Simulation summary

Within r2SCAN, rock-salt BaTe (Fm-3m) is found to have a cell volume per atom of 44.0 Å3/atom. Measurements on it find a volume of 42.62 Å³/atom (diffraction).